PBEsol predicts that magnesite (magnesium carbonate) has a B0 of 111 GPa. Measurements on it find a bulk modulus of 114.7 GPa (Brillouin scattering). r²SCAN predicts that zinc blende mercury telluride has a B0 of 40 GPa. As measured, it has a bulk modulus of 43 GPa (zincblende). r²SCAN predicts that Bi₂ClO₄Y (space group P4/mmm) has a B0 of 78 GPa. MACE-MPA-0 (machine-learned potential) gives HfIn₂O₄Pb (space group P-3m1) a B0 of 30 GPa. PET-MAD-S 1.6 (machine-learned potential) gives AlAs₂In₂Sb (space group I-4m2) a B0 of 56 GPa. LDA gives GaSeTeTl (space group R3m) a B0 of 31 GPa. GFN1-xTB (tight binding) gives face-centered cubic ruthenium a B0 of 214 GPa. As measured, Ru (hexagonal, P63/mmc) has a bulk modulus of 321 GPa. PBEsol predicts that MgSSeZn (space group R3m) has a B0 of 79 GPa. MACE-MPA-0 (machine-learned potential) gives Li₂O₆SbTa (space group R3) a B0 of 123 GPa. PET-OMat-S (machine-learned potential) predicts that CoGe₅Y (space group P4/mmm) has a B0 of 82 GPa. PET-OMAD-S (machine-learned potential) predicts that tungsten trisulfide (space group P6/mmm) has a B0 of 76 GPa. PET-OMat-S (machine-learned potential) predicts that N₃NbTa₂ (space group P-6) has a B0 of 299 GPa. PET-OMAD-S+D3(BJ) (machine-learned potential) gives Mg5S2Se2Te (space group I-4m2) a B0 of 50 GPa. SevenNet-l3i5 (machine-learned potential) predicts that AgHF2 (space group R-3m) has a B0 of 42 GPa. PET-OMAD-S (machine-learned potential) predicts that Pb₂SSe (space group P4/mmm) has a B0 of 50 GPa. SevenNet-0 (machine-learned potential) predicts that AlGaIn₂Se₆ (space group Cm) has a B0 of 43 GPa.